Relaxed structures from a DFT study of C on Sr's site in SrBi2Ta2O9 (Cmc21)

They can include metastable forms and reference structures, such as a clean host or a free molecule. Learned potentials proposed many of the starting structures, and made any amorphous part.

A periodic cell (Bi36CO162Sr17Ta36), relaxed in r2SCAN with forces of up to 0.15 eV/Å left:
252
Lattice="12.5713 8.3291 0 12.5713 -8.3291 0 0 0 -16.6749" pbc="T T T"
Bi 7.552 -1.216 -16.312
Bi 17.589 -1.214 -16.31
Bi 4.989 1.549 -16.265
Bi 20.153 1.549 -16.264
Bi 7.444 4.291 -16.33
Bi 17.697 4.291 -16.329
O 10.46 -2.668 -15.529
O 14.687 -2.661 -15.533
O 2.286 0.057 -15.489
O 22.833 0.053 -15.48
O 10.485 2.899 -15.529
O 14.657 2.902 -15.532
O 10.941 5.713 -15.461
O 14.198 5.716 -15.461
O 10.868 0.089 -15.405
O 14.275 0.092 -15.403
O 10.823 -5.438 -15.341
O 14.325 -5.428 -15.333
O 6.359 -2.705 -15.113
O 18.783 -2.706 -15.114
O 6.269 0.081 -15.111
O 18.876 0.081 -15.11
O 6.264 2.86 -15.098
O 18.878 2.862 -15.098
O 8.642 4.6 -14.186
O 16.5 4.601 -14.186
O 12.568 -7.197 -14.079
O 12.572 -1.612 -14.087
O 8.627 -0.973 -14.104
O 16.517 -0.971 -14.104
O 3.945 1.788 -14.079
O 21.195 1.799 -14.077
O 12.571 3.989 -14.107
Ta 10.493 -6.914 -14.038
Ta 14.647 -6.912 -14.037
Sr 12.569 -4.151 -13.997
Ta 10.472 -1.368 -14.029
Ta 14.67 -1.368 -14.028
Sr 12.571 1.427 -14
Ta 10.478 4.212 -14.032
Ta 14.663 4.211 -14.03
Sr 12.57 6.964 -13.91
Bi 7.585 -4.349 -13.505
Bi 17.557 -4.348 -13.505
Bi 5.059 -1.571 -13.546
Bi 20.082 -1.571 -13.546
Bi 7.548 1.212 -13.517
Bi 17.594 1.212 -13.516
O 10.451 2.757 -12.755
O 14.693 2.755 -12.758
O 10.451 -2.831 -12.738
O 14.693 -2.834 -12.741
O 2.088 -0.046 -12.721
O 23.051 -0.044 -12.717
O 10.881 -5.593 -12.612
O 14.259 -5.597 -12.611
O 10.88 -0.018 -12.638
O 14.263 -0.019 -12.636
O 10.861 5.54 -12.639
O 14.279 5.539 -12.638
O 6.316 -2.864 -12.329
O 18.826 -2.866 -12.331
O 6.279 -0.085 -12.328
O 18.865 -0.085 -12.328
O 6.294 2.693 -12.324
O 18.848 2.694 -12.323
O 8.628 1.034 -11.357
O 16.515 1.034 -11.357
O 8.631 -4.543 -11.322
O 16.51 -4.546 -11.323
O 12.572 -3.892 -11.316
O 3.961 -1.751 -11.332
O 21.18 -1.753 -11.333
O 12.572 1.674 -11.332
O 12.57 7.185 -11.28
Sr 12.569 -6.947 -11.214
Ta 10.482 -4.165 -11.236
Ta 14.659 -4.165 -11.236
Ta 2.119 -1.373 -11.232
Sr 12.571 -1.374 -11.223
Ta 23.022 -1.373 -11.231
Ta 10.479 1.396 -11.243
Ta 14.663 1.395 -11.243
Sr 12.57 4.197 -11.204
Bi 5.03 1.57 -10.754
Bi 20.112 1.57 -10.755
Bi 7.548 -1.201 -10.744
Bi 17.593 -1.2 -10.744
Bi 7.532 4.357 -10.747
Bi 17.609 4.357 -10.748
O 10.465 -2.682 -9.953
O 14.68 -2.681 -9.955
O 2.126 0.097 -9.95
O 10.462 2.87 -9.958
O 14.68 2.872 -9.96
O 10.875 0.08 -9.854
O 14.268 0.081 -9.854
O 23.014 0.096 -9.947
O 10.888 -5.478 -9.837
O 14.253 -5.477 -9.836
O 10.858 5.621 -9.846
O 14.284 5.622 -9.845
O 6.311 -2.667 -9.554
O 18.832 -2.666 -9.554
O 6.283 0.116 -9.553
O 18.86 0.116 -9.553
O 6.293 2.882 -9.548
O 18.849 2.882 -9.547
O 8.629 -0.975 -8.555
O 16.514 -0.975 -8.556
O 8.61 4.56 -8.55
O 12.57 -7.178 -8.525
Ta 10.477 -6.901 -8.453
Ta 14.664 -6.901 -8.454
O 12.572 -1.595 -8.519
O 3.943 1.803 -8.547
O 21.198 1.804 -8.546
O 12.571 3.954 -8.516
Ta 10.462 4.201 -8.454
Ta 14.68 4.201 -8.454
O 16.532 4.559 -8.548
Sr 12.57 -4.122 -8.427
Ta 10.476 -1.356 -8.447
Ta 14.667 -1.356 -8.447
Sr 12.571 1.428 -8.429
Sr 12.57 6.962 -8.437
Bi 7.561 -4.337 -7.976
Bi 17.582 -4.337 -7.976
Bi 5.044 -1.551 -7.963
Bi 20.099 -1.551 -7.963
Bi 7.542 1.242 -7.976
Bi 17.601 1.241 -7.975
O 10.457 -2.824 -7.167
O 14.688 -2.825 -7.169
O 2.113 -0.041 -7.165
O 23.027 -0.04 -7.164
O 10.451 2.737 -7.16
O 14.691 2.736 -7.162
O 10.89 -5.577 -7.066
O 14.252 -5.577 -7.066
O 10.868 -0.016 -7.06
O 14.275 -0.017 -7.059
O 10.858 5.531 -7.067
O 14.283 5.531 -7.067
O 6.316 -2.861 -6.776
O 18.827 -2.861 -6.776
O 6.295 -0.08 -6.78
O 18.849 -0.08 -6.78
O 6.297 2.711 -6.767
O 18.847 2.71 -6.767
O 8.636 -4.563 -5.771
O 16.508 -4.564 -5.772
O 3.965 -1.741 -5.77
O 21.177 -1.742 -5.769
Sr 12.571 -6.946 -5.651
Ta 10.484 -4.172 -5.656
Ta 14.659 -4.172 -5.657
O 12.572 -3.893 -5.734
Ta 2.119 -1.369 -5.677
Ta 23.023 -1.369 -5.677
O 8.624 1.038 -5.743
O 16.519 1.038 -5.743
Ta 10.48 1.404 -5.658
Ta 14.663 1.403 -5.66
O 12.572 1.674 -5.744
Sr 12.571 4.199 -5.66
O 12.57 7.188 -5.73
Sr 12.571 -1.374 -5.645
Bi 7.591 -1.165 -5.217
Bi 17.551 -1.165 -5.217
Bi 4.995 1.586 -5.172
Bi 20.15 1.586 -5.17
Bi 7.494 4.331 -5.214
Bi 17.649 4.33 -5.214
O 10.452 -2.684 -4.39
O 14.693 -2.685 -4.39
O 2.103 0.079 -4.382
O 23.036 0.08 -4.382
O 10.483 2.881 -4.356
O 14.661 2.882 -4.358
O 10.888 -5.496 -4.284
O 14.255 -5.498 -4.285
O 10.891 0.077 -4.285
O 14.252 0.078 -4.286
O 10.863 5.628 -4.281
O 14.279 5.628 -4.281
O 6.351 -2.671 -4.026
O 18.793 -2.669 -4.026
O 6.27 0.078 -3.987
O 18.873 0.078 -3.986
O 6.274 2.88 -3.991
O 18.868 2.878 -3.991
O 12.57 -7.21 -2.982
O 12.573 -1.617 -2.952
O 8.633 -0.957 -3.009
O 16.512 -0.955 -3.011
O 3.928 1.771 -3.033
O 21.216 1.779 -3.034
O 8.619 4.577 -2.969
O 16.525 4.574 -2.97
Sr 12.571 6.955 -2.963
Sr 12.572 -4.15 -2.853
Ta 10.476 -1.364 -2.881
Ta 14.668 -1.363 -2.881
Sr 12.572 1.45 -2.877
O 12.572 4.019 -2.902
Ta 10.461 4.23 -2.883
Ta 14.683 4.227 -2.886
Ta 10.502 -6.925 -2.843
Ta 14.64 -6.923 -2.845
Bi 5.154 -1.547 -2.523
Bi 19.99 -1.548 -2.521
Bi 7.631 -4.359 -2.377
Bi 17.512 -4.36 -2.375
Bi 7.548 1.244 -2.396
Bi 17.595 1.243 -2.395
O 14.311 -5.536 -1.554
O 10.447 -2.805 -1.601
O 14.701 -2.8 -1.599
O 2.236 -0.09 -1.597
O 22.891 -0.091 -1.6
O 10.469 2.775 -1.591
O 14.673 2.774 -1.592
O 10.841 -5.546 -1.546
O 10.874 -0.001 -1.516
O 14.271 0 -1.516
O 10.881 5.624 -1.463
O 14.262 5.623 -1.463
O 6.371 -2.861 -1.236
O 18.771 -2.862 -1.238
O 6.301 -0.091 -1.23
O 18.842 -0.091 -1.229
O 6.254 2.683 -1.201
O 18.89 2.683 -1.201
O 8.645 -4.557 -0.23
O 16.502 -4.555 -0.227
O 12.574 -3.866 -0.188
O 8.62 1.063 -0.231
O 16.523 1.062 -0.228
O 12.572 1.653 -0.193
C 12.634 -7.56 -0.055
Ta 10.52 -4.211 -0.104
Ta 14.626 -4.209 -0.102
O 4.157 -1.764 -0.078
O 20.985 -1.769 -0.082
Ta 2.397 -1.389 -0.1
Sr 12.573 -1.367 -0.101
Ta 22.745 -1.384 -0.099
Ta 10.475 1.403 -0.121
Ta 14.668 1.403 -0.12
Sr 12.57 4.161 -0.119
O 12.541 7.942 -0.136

A periodic cell (Bi36CO162Sr17Ta36, charge +1, atomic moments summing to 0.7 μB), relaxed in r2SCAN:
252
Lattice="12.5713 8.3291 0 12.5713 -8.3291 0 0 0 -16.6749" pbc="T T T"
O 16.358 -4.711 -16.567
O 8.795 -4.719 -16.52
Bi 5.037 1.595 -16.354
Bi 7.526 -1.2 -16.29
Bi 17.614 -1.2 -16.292
Bi 20.107 1.598 -16.349
Bi 17.562 4.349 -16.31
Bi 7.576 4.352 -16.312
C 12.573 -6.379 -15.472
O 2.305 0.073 -15.459
O 22.835 0.078 -15.463
O 10.437 2.84 -15.479
O 14.701 2.839 -15.478
O 11.377 -5.67 -15.435
O 13.772 -5.67 -15.434
O 10.594 -2.818 -15.39
O 14.555 -2.825 -15.389
O 10.821 0.021 -15.407
O 14.321 0.018 -15.409
O 10.849 5.619 -15.38
O 14.293 5.615 -15.38
O 6.277 -2.693 -15.114
O 18.861 -2.692 -15.113
O 6.27 0.085 -15.083
O 18.87 0.084 -15.082
O 6.32 2.856 -15.099
O 18.817 2.851 -15.095
O 12.572 -7.232 -14.391
O 8.599 -1.086 -14.121
O 16.543 -1.083 -14.119
O 12.569 3.939 -14.08
O 16.527 4.548 -14.083
O 8.613 4.553 -14.09
O 12.573 -1.507 -14.014
Ta 10.452 -1.366 -13.998
Ta 14.688 -1.365 -13.996
Ta 2.223 1.36 -13.957
Sr 12.571 1.386 -13.977
Ta 22.918 1.362 -13.958
O 3.993 1.814 -14.02
O 21.146 1.808 -14.011
Ta 10.461 4.189 -14.002
Ta 14.679 4.189 -14.001
Sr 12.571 6.891 -13.987
Sr 12.573 -3.965 -13.865
Bi 7.502 -4.282 -13.558
Bi 17.641 -4.279 -13.559
Bi 5.03 -1.541 -13.521
Bi 20.106 -1.537 -13.526
Bi 17.627 1.249 -13.536
Bi 7.511 1.251 -13.532
O 10.925 -5.585 -12.698
O 14.218 -5.588 -12.695
O 10.504 -2.804 -12.663
O 14.641 -2.807 -12.665
O 2.022 -0.027 -12.716
O 23.126 -0.025 -12.719
O 10.469 2.737 -12.694
O 14.667 2.734 -12.694
O 10.806 -0.02 -12.621
O 14.338 -0.022 -12.619
O 10.88 5.525 -12.612
O 14.259 5.523 -12.611
O 6.295 -2.837 -12.322
O 18.845 -2.834 -12.324
O 6.255 -0.058 -12.316
O 18.884 -0.055 -12.315
O 6.317 2.724 -12.33
O 18.822 2.723 -12.329
O 8.635 -4.558 -11.368
O 16.507 -4.559 -11.359
O 3.928 -1.722 -11.353
O 21.212 -1.717 -11.351
O 12.571 -3.926 -11.26
O 8.596 1.045 -11.282
O 16.543 1.048 -11.273
O 12.568 1.592 -11.292
O 12.572 7.192 -11.287
Sr 12.571 -6.946 -11.154
Ta 10.467 -4.171 -11.213
Ta 14.675 -4.171 -11.212
Sr 12.569 -1.361 -11.21
Ta 10.447 1.383 -11.217
Ta 14.693 1.383 -11.215
Sr 12.569 4.11 -11.208
Ta 10.491 6.897 -11.182
Ta 14.648 6.896 -11.181
Bi 20.099 1.581 -10.753
Bi 7.535 -1.182 -10.728
Bi 17.602 -1.183 -10.73
Bi 5.037 1.586 -10.748
Bi 7.531 4.341 -10.737
Bi 17.607 4.338 -10.742
O 10.87 -5.532 -9.864
O 14.271 -5.531 -9.862
O 10.434 -2.749 -9.898
O 14.704 -2.746 -9.9
O 2.107 0.075 -9.948
O 23.036 0.076 -9.949
O 10.479 2.848 -9.924
O 14.656 2.85 -9.925
O 10.852 0.034 -9.842
O 14.283 0.037 -9.84
O 10.878 5.6 -9.826
O 14.261 5.599 -9.822
O 6.29 -2.664 -9.546
O 18.845 -2.662 -9.546
O 6.259 0.112 -9.532
O 18.877 0.112 -9.533
O 6.303 2.887 -9.547
O 18.838 2.887 -9.55
O 8.626 4.554 -8.552
O 12.571 -7.179 -8.502
O 12.568 -1.628 -8.525
O 8.613 -1.005 -8.54
O 16.524 -1.003 -8.54
O 3.953 1.778 -8.549
O 21.187 1.778 -8.547
O 12.566 3.917 -8.488
O 16.512 4.549 -8.546
Ta 10.459 -6.93 -8.443
Sr 12.57 -4.151 -8.439
Ta 10.462 -1.368 -8.434
Ta 14.675 -1.367 -8.434
Ta 2.108 1.398 -8.441
Sr 12.568 1.389 -8.439
Ta 10.468 4.165 -8.414
Ta 14.67 4.166 -8.413
Sr 12.568 6.95 -8.383
Bi 5.02 -1.562 -7.967
Bi 20.117 -1.561 -7.963
Bi 7.526 1.219 -7.953
Bi 17.61 1.217 -7.953
Bi 7.539 -4.346 -7.938
Bi 17.595 -4.344 -7.935
O 2.125 -0.081 -7.173
O 23.018 -0.077 -7.173
O 10.859 -5.58 -7.077
O 14.282 -5.583 -7.075
O 10.465 -2.81 -7.116
O 14.675 -2.812 -7.12
O 10.875 -0.038 -7.058
O 14.26 -0.04 -7.055
O 10.42 2.701 -7.14
O 14.708 2.698 -7.142
O 10.867 5.5 -7.051
O 14.27 5.498 -7.049
O 6.283 -2.871 -6.76
O 18.852 -2.87 -6.758
O 6.267 -0.104 -6.771
O 18.866 -0.106 -6.77
O 6.293 2.68 -6.752
O 18.842 2.681 -6.754
O 8.616 -4.535 -5.754
O 16.523 -4.537 -5.757
O 21.186 -1.789 -5.752
Sr 12.569 -6.954 -5.66
Ta 10.47 -4.188 -5.659
Ta 14.667 -4.186 -5.658
O 12.572 -3.925 -5.734
O 3.952 -1.795 -5.748
Sr 12.566 -1.415 -5.677
O 8.631 0.966 -5.728
O 16.502 0.971 -5.73
O 12.565 1.639 -5.734
O 12.57 7.177 -5.737
Ta 2.103 -1.389 -5.644
Ta 23.036 -1.389 -5.645
Ta 10.474 1.381 -5.648
Ta 14.662 1.382 -5.649
Sr 12.568 4.167 -5.626
Bi 7.532 -1.191 -5.198
Bi 17.607 -1.194 -5.194
Bi 4.975 1.548 -5.153
Bi 7.549 4.356 -5.193
Bi 17.589 4.355 -5.199
Bi 20.16 1.546 -5.149
O 2.129 0.072 -4.397
O 23.016 0.071 -4.397
O 10.453 2.825 -4.354
O 14.679 2.826 -4.356
O 10.873 -5.523 -4.308
O 14.267 -5.52 -4.306
O 10.475 -2.745 -4.313
O 14.666 -2.74 -4.316
O 10.914 0.016 -4.272
O 14.218 0.018 -4.272
O 10.871 5.599 -4.271
O 14.265 5.599 -4.269
O 6.319 -2.728 -3.961
O 18.817 -2.723 -3.961
O 6.261 0.101 -4.001
O 18.876 0.101 -3.999
O 6.272 2.882 -3.986
O 18.864 2.88 -3.986
O 12.572 -7.181 -3.049
O 8.628 -0.956 -2.999
O 16.507 -0.949 -2.996
O 3.919 1.779 -3.03
O 21.22 1.765 -3.036
O 12.566 3.919 -2.963
O 8.625 4.559 -2.962
O 16.509 4.559 -2.959
Sr 12.568 -4.184 -2.93
Ta 10.472 -1.35 -2.892
Ta 14.665 -1.346 -2.894
Ta 10.481 4.205 -2.859
Ta 14.654 4.206 -2.86
Ta 10.511 -6.923 -2.848
Ta 14.624 -6.922 -2.846
O 12.568 -1.679 -2.839
Sr 12.567 1.424 -2.85
Sr 12.567 6.977 -2.84
Bi 7.481 -4.296 -2.514
Bi 17.644 -4.313 -2.505
Bi 4.959 -1.588 -2.354
Bi 20.17 -1.587 -2.359
Bi 7.524 1.186 -2.412
Bi 17.614 1.192 -2.407
O 10.835 -5.537 -1.554
O 14.293 -5.54 -1.551
O 2.144 -0.109 -1.643
O 23.001 -0.109 -1.643
O 10.471 2.713 -1.583
O 14.664 2.714 -1.585
O 10.297 -2.807 -1.519
O 14.832 -2.806 -1.523
O 10.866 -0.034 -1.496
O 14.269 -0.032 -1.496
O 10.898 5.505 -1.485
O 14.236 5.505 -1.486
O 6.283 -2.885 -1.209
O 18.851 -2.883 -1.205
O 6.248 -0.092 -1.204
O 18.887 -0.092 -1.205
O 6.255 2.699 -1.216
O 18.888 2.705 -1.212
O 12.568 -3.823 -0.303
O 3.908 -1.82 -0.262
O 21.229 -1.817 -0.256
Ta 10.548 -4.144 -0.178
Ta 14.596 -4.142 -0.181
O 8.603 1.01 -0.209
O 16.534 1.014 -0.213
Ta 2.051 -1.33 -0.091
Sr 12.569 -1.327 -0.067
Ta 23.083 -1.33 -0.091
Ta 10.45 1.389 -0.105
Ta 14.686 1.389 -0.106
O 12.569 1.609 -0.122
Sr 12.568 4.167 -0.066
O 12.571 7.154 -0.106

A periodic cell (Bi16CO72Sr7Ta16), relaxed in r2SCAN with forces of up to 0.33 eV/Å left:
112
Lattice="0 0 -11.1166 0 11.1055 -5.5583 12.5713 -2.7764 0" pbc="T T T"
O 1.703 8.323 -15.454
O 10.309 8.383 -15.457
O 6.279 8.436 -15.153
O 3.948 7.331 -14.15
O 8.609 4.55 -14.113
O 0.011 6.699 -14.082
Ta 10.463 4.2 -14.026
Ta 2.086 7.013 -14.043
Sr 12.556 6.954 -14.041
Bi 5.064 4.018 -13.614
Bi 7.538 6.783 -13.545
Bi 5.048 9.558 -13.538
O 10.714 8.317 -12.766
O 10.479 2.739 -12.741
O 10.877 5.539 -12.659
O 1.69 8.344 -12.678
O 2.146 5.589 -12.616
O 6.299 2.708 -12.364
O 6.291 8.235 -12.354
O 6.273 5.465 -12.347
O 8.599 1.06 -11.414
O 8.642 6.643 -11.421
O 3.939 9.357 -11.365
Ta 2.046 4.205 -11.308
Ta 10.467 1.368 -11.24
O 12.55 1.659 -11.246
O 3.853 3.693 -11.178
Sr 12.516 4.183 -11.237
Ta 10.495 6.983 -11.242
Ta 2.087 9.678 -11.173
O 0.02 9.924 -11.235
Bi 7.47 -1.218 -10.841
Bi 5.076 1.609 -10.829
Bi 7.566 4.366 -10.766
Bi 5.044 7.128 -10.76
C 0.347 1.755 -10.196
O 1.486 2.541 -9.98
O 10.435 2.911 -10
O 10.434 8.444 -9.991
O 10.838 5.643 -9.861
O 1.724 8.278 -9.899
O 2.32 -0.047 -9.799
O 2.066 5.444 -9.797
O 10.615 0.153 -9.725
O 6.28 0.098 -9.575
O 6.328 2.897 -9.583
O 6.304 5.676 -9.572
O 6.284 8.445 -9.565
O 0.091 1.242 -8.976
Ta 10.292 -1.343 -8.481
O 4.065 1.787 -8.467
O 12.555 3.949 -8.531
Ta 10.461 4.203 -8.463
O 8.604 4.589 -8.543
O 3.946 7.309 -8.549
Ta 2.295 1.35 -8.373
Sr 12.526 1.46 -8.44
Ta 2.091 6.943 -8.422
Sr 12.562 6.974 -8.415
O 8.492 -1.133 -8.331
Bi 7.512 1.244 -7.96
Bi 5.082 4.063 -7.986
Bi 7.605 6.788 -7.957
Bi 4.995 9.535 -7.991
O 10.452 2.687 -7.222
O 1.684 2.76 -7.188
O 10.423 8.212 -7.235
O 10.933 -0.087 -7.089
O 2.01 0.005 -7.096
O 2.088 5.546 -7.081
O 10.87 5.508 -7.075
O 1.691 8.316 -7.11
O 6.244 -0.062 -6.77
O 6.324 2.725 -6.786
O 6.297 5.504 -6.787
O 6.317 8.29 -6.773
O 8.633 0.993 -5.809
O 3.937 3.789 -5.817
O -0.001 4.411 -5.766
O 8.652 6.549 -5.806
O 3.913 9.279 -5.821
Ta 10.483 1.37 -5.692
Ta 2.092 4.147 -5.664
Sr 12.553 4.184 -5.68
Ta 10.517 7.002 -5.675
Ta 2.067 9.777 -5.681
O 0.013 9.902 -5.691
Sr 12.549 -1.414 -5.628
Bi 7.556 -1.188 -5.182
Bi 5.018 1.574 -5.173
Bi 7.566 4.391 -5.205
Bi 4.98 7.156 -5.21
O 1.689 2.751 -4.379
O 10.459 2.85 -4.421
O 2.126 -0.003 -4.329
O 10.867 0.059 -4.307
O 2.117 5.522 -4.291
O 10.863 5.605 -4.303
O 6.27 0.114 -4.002
O 6.288 2.905 -4.012
O 6.237 5.634 -3.998
O 12.564 -1.621 -3.055
O 8.64 -0.978 -3.003
O 3.918 1.783 -3.041
Ta 2.053 1.43 -2.854
Sr 12.535 1.403 -2.904
Ta 10.518 -1.348 -2.842
Bi 7.593 1.208 -2.429
O 2.159 -0.04 -1.587
O 1.73 2.867 -1.633
O 10.826 0.021 -1.546
O 6.259 -0.073 -1.242

A periodic cell (Bi16CO72Sr7Ta16), relaxed in r2SCAN with forces of up to 0.82 eV/Å left:
112
Lattice="0 0 -11.1166 0 11.1055 -5.5583 12.5713 -2.7764 0" pbc="T T T"
O 10.694 8.472 -15.68
O 1.637 8.432 -15.461
O 6.318 8.386 -15.131
O 3.926 7.35 -14.16
O 12.552 3.96 -14.099
O 8.619 4.545 -14.144
Ta 10.468 4.174 -13.998
Ta 2.088 6.964 -14.016
Sr 0.001 9.72 -13.937
Bi 5.04 9.528 -13.558
Bi 4.975 3.955 -13.492
Bi 7.524 6.738 -13.548
O 10.442 2.716 -12.757
O 10.444 8.207 -12.826
O 1.734 2.805 -12.67
O 2.115 5.554 -12.7
O 10.858 5.506 -12.624
O 1.699 8.322 -12.646
O 6.277 8.199 -12.359
O 6.293 2.679 -12.314
O 6.248 5.444 -12.336
O 8.646 1 -11.348
O 12.565 1.7 -11.315
O 3.925 3.786 -11.322
O 8.603 6.554 -11.33
O 12.563 7.189 -11.294
O 3.963 9.324 -11.319
Ta 10.531 1.311 -11.24
Ta 2.048 4.12 -11.217
Sr 0.011 6.969 -11.219
Ta 10.447 6.957 -11.245
Ta 2.117 9.739 -11.235
C 12.172 -2.318 -10.947
Bi 7.545 -1.222 -10.76
Bi 7.522 4.323 -10.775
Bi 5.007 7.118 -10.81
Bi 5.015 1.569 -10.722
O 10.455 2.903 -9.998
O 10.433 8.45 -10.013
O 2.273 0.021 -9.892
O 2.077 5.64 -9.915
O 10.841 0.149 -9.759
O 1.736 2.875 -9.795
O 10.853 5.642 -9.832
O 1.69 8.386 -9.846
O 6.276 0.075 -9.559
O 6.237 5.636 -9.586
O 6.316 8.385 -9.58
O 6.306 2.857 -9.536
O 8.665 -1.106 -8.632
Ta 10.53 -1.337 -8.464
Ta 2.076 1.404 -8.501
O 3.955 1.798 -8.535
O 12.545 3.973 -8.476
Ta 10.459 4.143 -8.508
O 8.618 4.554 -8.549
Ta 2.096 6.976 -8.453
O 3.933 7.355 -8.533
Sr 0.003 9.729 -8.499
O 0.031 1.138 -8.42
Sr 0.028 4.19 -8.43
Bi 7.457 6.749 -8.084
Bi 5.086 9.553 -8.06
Bi 7.526 1.211 -7.968
Bi 4.981 3.934 -7.962
O 10.436 2.696 -7.201
O 10.341 8.176 -7.238
O 2.135 -0.031 -7.134
O 1.727 2.758 -7.068
O 2.102 5.538 -7.13
O 10.846 -0.078 -7.048
O 10.866 5.544 -7.021
O 1.651 8.37 -7.036
O 6.297 -0.13 -6.791
O 6.281 2.653 -6.766
O 6.257 5.444 -6.784
O 6.297 8.219 -6.827
O 8.618 0.99 -5.755
O 12.552 1.622 -5.767
O 3.957 3.782 -5.752
Sr 0.028 1.389 -5.657
Ta 10.477 1.382 -5.657
Ta 2.101 4.133 -5.669
Sr 0.01 6.901 -5.666
Ta 10.252 6.85 -5.729
O 4.08 9.342 -5.714
Ta 2.301 9.719 -5.67
O 8.468 6.604 -5.62
O 12.545 7.61 -5.636
Bi 7.592 -1.182 -5.195
Bi 7.471 4.253 -5.186
Bi 5.073 7.056 -5.229
Bi 4.974 1.527 -5.142
O 2.114 0.06 -4.366
O 10.461 2.89 -4.432
O 2.071 5.622 -4.377
O 10.878 0.073 -4.278
O 1.688 2.824 -4.29
O 10.878 5.685 -4.313
O 6.27 0.056 -3.993
O 6.265 2.836 -3.984
O 6.233 5.598 -3.99
O 12.564 -1.655 -3.027
O 8.644 -0.986 -3.02
O 3.918 1.759 -3.019
Ta 10.503 -1.382 -2.859
Sr 0.009 4.18 -2.861
Ta 2.044 1.402 -2.828
Bi 7.579 1.196 -2.368
O 2.202 -0.09 -1.601
O 10.841 -0.016 -1.542
O 6.277 -0.099 -1.229

A periodic cell (Bi16CO72Sr7Ta16), relaxed in r2SCAN with forces of up to 1.07 eV/Å left:
112
Lattice="0 0 -11.1166 0 11.1055 -5.5583 12.5713 -2.7764 0" pbc="T T T"
O 10.216 8.408 -15.478
O 1.75 8.385 -15.408
O 6.291 8.439 -15.16
O 8.614 4.506 -14.079
O 0.005 6.734 -14.149
O 3.966 7.27 -14.129
Ta 10.471 4.173 -14.006
Ta 2.106 6.947 -14.013
Sr 0.006 9.617 -13.978
Bi 5.013 4.018 -13.546
Bi 7.539 6.775 -13.542
Bi 5.049 9.575 -13.527
O 10.696 8.276 -12.806
O 10.558 2.703 -12.734
O 2.029 5.476 -12.739
O 1.728 2.761 -12.632
O 10.883 5.494 -12.632
O 1.708 8.267 -12.634
O 6.326 2.703 -12.372
O 6.286 8.23 -12.355
O 6.274 5.478 -12.337
O 8.611 1.077 -11.439
O 3.972 3.854 -11.422
O 8.65 6.621 -11.404
O 3.934 9.401 -11.41
O 0.008 9.919 -11.254
Ta 10.469 1.348 -11.218
Ta 2.108 4.125 -11.217
Sr 0.008 6.915 -11.202
Ta 10.506 6.959 -11.225
Ta 2.083 9.736 -11.226
O 0.004 4.349 -11.135
Bi 7.446 -1.24 -10.898
Bi 5.144 1.57 -10.874
Bi 7.571 4.369 -10.758
Bi 5.046 7.106 -10.78
C 12.482 -1.61 -10.486
O 10.428 2.887 -9.985
O 2.142 5.664 -9.986
O 10.44 8.439 -10.001
O 2.4 0.067 -9.914
O 10.855 5.633 -9.848
O 1.737 8.407 -9.844
O 10.565 0.077 -9.729
O 2.015 2.857 -9.729
O 6.294 0.101 -9.608
O 6.323 2.888 -9.576
O 6.293 5.669 -9.574
O 6.276 8.435 -9.58
O 0.032 1.11 -9.306
O 12.569 3.926 -8.561
Sr 0.005 4.176 -8.473
Ta 10.484 4.188 -8.451
O 8.628 4.6 -8.546
O 3.958 7.35 -8.504
Ta 10.17 -1.364 -8.427
Ta 2.412 1.413 -8.436
Ta 2.1 6.965 -8.449
Sr 0.009 9.75 -8.394
O 8.397 -1.159 -8.2
O 4.185 1.646 -8.214
Bi 5.084 4.058 -7.954
Bi 7.602 6.781 -7.976
Bi 4.978 9.51 -8.016
Bi 7.488 1.262 -7.944
O 1.895 -0.053 -7.245
O 10.456 2.677 -7.221
O 2.1 5.447 -7.228
O 10.441 8.2 -7.239
O 10.94 -0.126 -7.113
O 1.637 2.646 -7.112
O 10.908 5.5 -7.054
O 1.667 8.273 -7.056
O 6.232 -0.052 -6.757
O 6.355 2.752 -6.755
O 6.29 5.503 -6.793
O 6.331 8.309 -6.783
O 8.651 0.977 -5.825
O 12.569 1.626 -5.801
O 3.93 3.783 -5.843
O 8.635 6.554 -5.843
O 3.943 9.292 -5.841
Ta 10.501 1.364 -5.686
Ta 2.078 4.139 -5.692
Ta 10.478 6.982 -5.665
Ta 2.112 9.758 -5.66
Sr 0.006 1.354 -5.616
Sr 0.005 6.946 -5.644
O 0.008 9.984 -5.609
Bi 7.548 -1.197 -5.181
Bi 5.019 1.574 -5.169
Bi 7.561 4.353 -5.184
Bi 5.003 7.132 -5.191
O 2.145 0.106 -4.436
O 10.449 2.833 -4.42
O 2.113 5.61 -4.43
O 10.885 0.057 -4.303
O 1.701 2.832 -4.304
O 10.82 5.608 -4.293
O 6.274 0.106 -3.998
O 6.31 2.885 -4.006
O 6.274 5.658 -4.015
O 0.004 1.152 -3.059
O 8.65 -0.986 -3.002
O 3.928 1.789 -2.997
Ta 10.524 -1.356 -2.843
Ta 2.062 1.42 -2.838
Sr 0.007 4.167 -2.836
Bi 7.593 1.227 -2.464
O 2.144 -0.13 -1.674
O 10.847 -0.007 -1.526
O 6.242 -0.038 -1.238
